First-principles data

Q: What does GGA-PBE give for barium silver tin selenide (BaAg2SnSe4) (space group #23) (+3% strain applied along the [001] axis)?
A: The a is 7.121 angstrom, the b-axis lattice constant is 7.600 angstrom, the unit-cell edge length c is 8.828 angstrom, the density is 5.475 g cm⁻³, the nearest-neighbor distance averaged over all atoms is 2.679 angstrom and the min. Ag–1NN distance is 2.564 angstrom.
As measured, BaAg2SnSe4 (I222) has a = 7.116, b = 7.499, c = 8.337 Å (on the paper's own axes). As measured, unstrained BaAg2SnSe4 (orthorhombic, I222) has a density of 5.941 g/cm³ (calculated from X-ray cell).

Q: What does PBE0@PBE give for ordered W0.5Mo0.5S2 (space group #187) ((0001) in-plane biaxial strain of +1.5%, no out-of-plane cell relaxation)?
A: The calculated energy band gap is 1.94 eV.
Experimentally, unstrained W0.5Mo0.5S2 (alloy, P63/mmc) has a band gap of 1.4 eV (photoluminescence at ambient conditions).

Task: estimate the PET-MAD-S 1.6 (machine-learned potential) result for CdSiN2 (space group #160) ((0001) in-plane biaxial strain of +1%, no out-of-plane cell relaxation) (remark: without LO-TO splitting).
Answer: maximum zone-center phonon frequency (no LO-TO splitting) 1055 cm-1

Task: estimate the HSE06@PBE result for cesium lanthanum oxide (CsLaO2) (space group #99).
Answer: calculated minimum direct band gap 2.899 eV